First-principles data

formula  space group  measured  functional  mean atomic volume [Å^3/atom]
CaGa2Sb2O7  R32  -  DFT-r2SCAN  16
barium niobium fluoride (Ba₂NbF₈)  Cm, monoclinic  -  DFT-r2SCAN  15
Ti₂CoNi intermetallic  P4/mmm, tetragonal  -  DFT-r2SCAN  13
TiSi2  P6422  TiSi2 (Fddd): volume 14.14 Å³/atom (diffraction)  DFT-r2SCAN  14
Cd₃O₂S  Cc, monoclinic  -  DFT-r2SCAN  19
Sr₂SiSe₄  Ama2, orthorhombic  -  r²SCAN+rVV10  28
Bi₄As₂Te₃  P3̄m1, trigonal  -  HSE06+D3  29
zinc-blende CdTe  F-43m  volume 34.01 Å³/atom (diffraction)  r²SCAN+rVV10  35
strontium rhodium antimonide (Sr₃Rh₂Sb₃)  Cmcm, orthorhombic  -  r²SCAN+rVV10  26
NbMnCo₄ intermetallic  F4̄3m, cubic  -  DFT-r2SCAN  12
bismuth magnesium vanadium oxide (BiMg₂VO₆)  Cmcm, orthorhombic  -  DFT-r2SCAN  13
L12 Pt₃Nd  -  volume 16.72 Å³/atom (diffraction)  DFT-r2SCAN  18
mercury indium bromide (Hg₂InBr)  Cmcm, orthorhombic  -  r²SCAN+rVV10  28
lanthanum molybdenum oxide (LaMo₅O₈)  P2₁/c, monoclinic  -  DFT-HSE06  11
indium molybdenum oxide (InMoO₄)  Cmmm, orthorhombic  -  DFT-r2SCAN  12
LaCu₂Al₃ intermetallic  P6/mmm, hexagonal  -  DFT-r2SCAN  18